First-principles data

crystal & symmetry & system & method & remark & result & observed \\
\hline
calcium metaborate-I & - & compare: structure & GGA-PBEsol & - & V$_{PBEsol}$ 10.93 Å³ per atom; energy of formation ΔE$_f$ (GGA-PBEsol) -2.760 eV/atom & volume = 10.98 Å³/atom (diffraction), formation enthalpy = -2031 kJ/mol (298 K) \\
cerium(IV) germanate (CeGeO$_4$) & I4$_1$/amd, No. 141 & - & HSE & - & calculated smallest direct band-gap energy E$_g$,dir 3.37 eV & - \\
cubic CsClO4 & F-43m & - & r²SCAN & - & E$_f$ -0.7 eV/atom & CsClO4 (Pnma): formation enthalpy = -443 kJ/mol (at 298 K) \\
LaTc2Si2 & I4/mmm & - & r²SCAN & the magnetic order is undecided & unsigned degree of spin polarisation at E$_F$ 8 % & - \\